Computed values

Nb2MoSn (P42/mmc)
functional: r²SCAN
electrical resistivity along the a axis at 300 K: 110 micro-ohm cm
electrical resistivity along the c axis at 300 K: 87 micro-ohm cm

AlScZnO$_4$ (Imma, #74), for T = 300 K
functional: r²SCAN
wavenumber below which modes carry 50% of the heat in a polycrystal with 100 nm grains: 109 cm⁻¹
wavenumber below which modes carry 90% of the heat in a polycrystal with 100 nm grains: 273 cm⁻¹

BaSbO$_2$Cl (Cmcm, #63), conduction-band electrons
functional: r2SCAN + spin-orbit coupling
900 K Seebeck coefficient when doped to 1e+18 carriers per cubic centimeter: -682 μV/K
900 K Seebeck coefficient when doped to 1e+19 carriers per cubic centimeter: -483 μV/K
900 K Seebeck coefficient when doped to 1e+20 carriers per cubic centimeter: -286 μV/K
900 K Seebeck coefficient when doped to 1e+21 carriers per cubic centimeter: -100 μV/K

alpha-barium aluminum pentafluoride
functional: r²SCAN
atomic volume: 13.4 Å3/atom
measured: volume = 13.55 Å³/atom (diffraction)

ErRbO$_2$ (R$\bar{3}$m, #166)
functional: r²SCAN
specific heat at constant volume at 298 K: 0.305 J g⁻¹ K⁻¹

Ca$_4$Sb$_2$Te (I$\bar{4}$2d, #122), conduction-band electrons
functional: HSE06 + spin-orbit coupling
300 K Seebeck coefficient when doped to 1e+18 carriers per cubic centimeter: -674 μV/K
300 K Seebeck coefficient when doped to 1e+19 carriers per cubic centimeter: -476 μV/K
300 K Seebeck coefficient when doped to 1e+20 carriers per cubic centimeter: -278 μV/K
300 K Seebeck coefficient when doped to 1e+21 carriers per cubic centimeter: -95 μV/K

Dy3CuSiS7 (P63), at 600 K
functional: r²SCAN
median phonon mean free path for heat conduction: 24 nm
median group velocity v$_g$ of the heat carriers: 2.4 km s⁻¹
median phonon scattering time for heat-carrying modes: 7.4 ps

OsNa$_2$O$_4$ (P$\bar{6}$2m, #189), hole carriers
functional: r2SCAN + spin-orbit coupling
remark: The undoped crystal's own electrons and holes change the coefficient by 10 μV/K or more up to 10¹⁹ per cm³ at 600 K and up to 10²⁰ at 900 K, and the second set's often at heavier doping and lower temperature too. Those values hang on the gap, and on giving electrons and holes the same relaxation time. r2SCAN usually makes a gap too narrow. HSE06 gives these bands a gap of 1.79 eV
300 K Seebeck coefficient when doped to 1e+18 carriers per cubic centimeter: 728 μV/K
300 K Seebeck coefficient when doped to 1e+19 carriers per cubic centimeter: 530 μV/K
300 K Seebeck coefficient when doped to 1e+20 carriers per cubic centimeter: 334 μV/K
300 K Seebeck coefficient when doped to 1e+21 carriers per cubic centimeter: 149 μV/K

Cu4HfTe4 (I-42m)
functional: HSE06 + spin-orbit coupling
intrinsic a-axis conductivity per unit relaxation time (σ$_a$/τ) at T = 900 K: 7e-05 ×10¹⁸ per Ω m s
relaxation-time-normalized electrical conductivity of the undoped crystal parallel to the c axis at 900 K: 9e-05 ×10¹⁸ per Ω m s

LaAuO3 (P21/m), at 600 K
functional: r²SCAN
κ$_{lat}$: 5.2 W m-1 K-1
isotopically pure lattice thermal conductivity: 5.2 W m-1 K-1
κ$_{ph}$ with boundary scattering for 100 nm grains: 3.7 W m-1 K-1
thermal diffusivity of the lattice: 2.1 mm²/s
constant-volume heat capacity: 2.47 MJ/(m³ K)
heat-capacity-weighted phonon–phonon linewidth in per cent of frequency: 3.7

aluminium thiophosphate (I222, #23), for T = 600 K
functional: r2SCAN+rVV10
median phonon mean free path for heat conduction: 8.9 nm
median group velocity v$_g$ of the heat carriers: 5.0 km s⁻¹
median phonon scattering time for heat-carrying modes: 1.6 ps

trithorium tetraphosphide (I$\bar{4}$3d, #220)
functional: r²SCAN
Frohlich parameter (hole): 0.43
electron Fröhlich coupling constant: 0.27